First-principles data

crystal & space group & system & method & remark & result & expt. \\
\hline
(001)-oriented Cr$_{2}$V surface & I4/mmm & slab thickness = 17.2 Å & PBEsol & - & surface energy 3.86 J/m2 & - \\
VNa$_{3}$F$_{6}$ & P2$_{1}$/c & - & WC & - & largest spin moment on one atom 1.502 μB & - \\
V$_{3}$S$_{4}$ & P6$_{3}$/m & - & r2SCAN+SOC & - & density of states within about 0.4 eV of the Fermi level 0.506 states/eV per atom & - \\
B2 AlFe & - & - & v2-sregTM & - & density of states within about 0.4 eV of the Fermi level 1.103 states/eV per atom; spin polarisation near the Fermi level -69.18 %; largest spin moment on one atom 0.697 μB & ordered moment 0 μB (for Fe) \\
ZnCaSrP$_{2}$ & Cmc2$_{1}$ & - & PBEsol & - & volume 22.6 Å³/atom & - \\
Sc6Zn5Sn & - & (010) film, about 7 Å thick ({110} on the underlying cubic axes) & PBEsol & - & lattice constant a 4.720 Å; lattice constant b 6.672 Å; mean distance to the nearest neighbour 2.855 Å; height between the outermost atoms 4.822 Å & - \\
(11-20)-oriented ZnCaGe surface & P6$_{3}$/mmc & slab thickness = 4.2 Å & r2SCAN & - & surface energy 1.05 J/m2 & - \\
(100)-oriented Sc$_{2}$Se surface & Pnma & slab thickness = 7.2 Å & LDA & doubtful: it includes the strain energy of another functional's geometry & surface energy 1.13 J/m2 & - \\
(001)-oriented GaP surface & P4$_{2}$/mnm & slab thickness = 3.8 Å & r2SCAN & - & ionization energy 6.10 eV & GaP (F-43m): ionisation energy 6 eV (approximate) \\
Si$_{11}$C$_{3}$ & Cm & As-for-Si substitution (site 7 of 11), sublattice concentration 1/33 & r2SCAN & - & lattice constant a 6.064 Å; lattice constant b 3.501 Å; lattice constant c 21.03 Å; mean distance from the doped site to its 4 nearest neighbours 2.333 Å; change in volume per atom -0.339 % & - \\
(110)-oriented In$_{5}$NiCo$_{4}$ surface & P4/mmm & slab thickness = 4.4 Å & HSE12 & - & calculated band gap 0.00 eV & - \\
BaNb2O6 & Pbam & Ir substituting for Nb, 1 in 8 & PBEsol & - & net spin moment of the cell 2 μB; largest spin moment on one atom 0.846 μB & - \\
Cd$_{2}$CaCs$_{2}$S$_{4}$ & C2/m & - & PET-OMAD-S (machine-learned potential) & - & energy of formation -1.21 eV/atom & - \\
WZr$_{2}$Ge$_{2}$ & P4/mbm & Ta-for-Zr substitution, sublattice concentration 1/12 & r2SCAN & - & substitution energy 1.30 eV & - \\
Ti5In2Bi & I4/mmm & - & PET-OMat-S (machine-learned potential) & - & shear modulus (Hill average) 41.18 GPa; Young's modulus (Hill average) 108.5 GPa; elastic constant C11 129.3 GPa; elastic constant C12 83.15 GPa; elastic constant C13 86.94 GPa; elastic constant C33 116.2 GPa & - \\
MnCoY$_{2}$O$_{6}$ & P2$_{1}$/c & - & r2SCAN & - & largest spin moment on one atom 2.762 μB & - \\
TaLi$_{8}$O$_{6}$ & R-3 & S-for-O substitution, 4.17% S doping & r2SCAN & - & density of states within about 0.4 eV of the Fermi level 0.290 states/eV per atom & - \\
(010)-oriented Zn$_{3}$CdS$_{3}$Se surface & Cm & slab thickness = 9.8 Å & PBEsol & - & ionization energy 6.01 eV & - \\
ε-FeSi & P213 & Os substituting for Fe, 1 in 16 & PBEsol & - & substitution energy 0.66 eV & - \\
Ga$_{2}$PSb & P1 & neutral native Ga interstitial, cell size N$_{atoms}$ = 24 & r2SCAN & - & largest shift of a host atom 0.185 Å & - \\
Zn$_{2}$Ni$_{3}$Ti & P4/mmm & - & OFR2 & - & density of states within about 0.2 eV of the Fermi level 0.666 states/eV per atom & - \\
V5W4Cr & P4/mmm & (110) surface, 8.5 Å film & r2SCAN & - & work function 4.86 eV & - \\
Fe4Ni5 & I4/mmm & (100) surface, 3.8 Å film & r2SCAN & - & work function 3.99 eV & - \\
(100)-oriented Zn$_{2}$MgSe$_{3}$ surface & I-4m2 & slab thickness = 8.1 Å & HSE03 & doubtful: it includes the strain energy of another functional's geometry & surface energy 0.39 J/m2 & - \\